In the lab, CoSi2 (Fm-3m) shows a resistivity of 15 μΩ cm (single crystal, 298 K, high residual resistivity from defects). CaF2-type cobalt disilicide was studied in r²SCAN, where its resistivity at 300 K equals 8.9 μΩ cm. Within LDA, cubic rhodium (Rh) (space group Fm-3m) is found to have a density of states within about 0.4 eV of the Fermi level of 1.332 states/eV per atom. Within GGA-PBEsol, CdSnSSe (space group R3m) (on the lattice of PbSnSSe) is found to have a mean distance to the nearest neighbour of 2.762 Å and a mean distance from the Cd site to its 6 nearest neighbours of 2.913 Å. tetragonal tantalum niobium carbide (TaNbC2) (space group P4/mmm) was studied in r²SCAN (remark: without LO-TO splitting), where its top optical phonon equals 597 cm⁻¹. When unstrained HfPtSi (Pnma) is measured, the volume is 15.91 Å³/atom (diffraction). Within PET-OMat-S (machine-learned potential), cubic hafnium platinum silicide (HfPtSi) (space group F-43m) (+2.4% equibiaxial strain in (001)) is found to have a volume of 19.3 Å³ per atom. trigonal Ge1 Si1 (space group P-3m1) (+1% equibiaxial strain in (0001)) was studied in Tersoff (force field), where its volume equals 21.6 Å³ per atom. Within PET-MAD-S 1.6 (machine-learned potential), tetragonal intermetallic TiRuAgCu (space group I-4m2) is found to have a volume of 14.4 Å³ per atom. In the lab, Ti (P63/mmc) at ambient pressure shows a volume of 17.66 Å³/atom (diffraction). hexagonal titanium (Ti) (space group P6/mmm) (under 4 GPa) was studied in GGA-PBEsol, where its volume equals 16.0 Å³ per atom. tetragonal intermetallic AlAg (space group P4/nmm) was studied in GGA-PBEsol, where its resistivity times mean free path, ρλ (in the basal plane) equals 6.693 10⁻¹⁶ Ω m² and its resistivity times mean free path, ρλ (along c) equals 11.63 10⁻¹⁶ Ω m². In experiments on InP (F-43m), the volume is 25.41 Å³/atom (diffraction). Within PBEsol+D3, rock-salt InP (space group Fm-3m) is found to have a volume of 19.9 Å³ per atom. Within GGA-PBEsol, B2 ZrRu (space group Pm-3m) is found to have a bulk modulus of 199 GPa. cubic hafnium scandium nitride (HfSc3N4) (space group Pm-3m) was studied in PET-OMAD-S (machine-learned potential), where its transverse speed of sound in a polycrystal equals 5.069 km/s and its elastic Debye temperature equals 743.8 K. Within GGA-PBEsol, zinc-blende AlP (space group F-43m) is found to have a volume of 20.4 Å³ per atom. Within PET-OMAD-S (machine-learned potential), rhombohedral gallium aluminum arsenide (Ga3AlAs4) (space group R3m) is found to have an elastic Debye temperature of 321.4 K. In the lab, unstrained AlN (hexagonal, P63mc) shows a band gap of 6.28 eV (0 K). Within HSE, wurtzite AlN (space group P63mc) (+2% biaxial strain in the (0001) plane, other dimensions held) is found to have a calculated smallest direct gap of 5.014 eV. tetragonal intermetallic NbW2 (space group I4/mmm) was studied in GGA-PBEsol, where its energy of formation equals -0.07 eV per atom.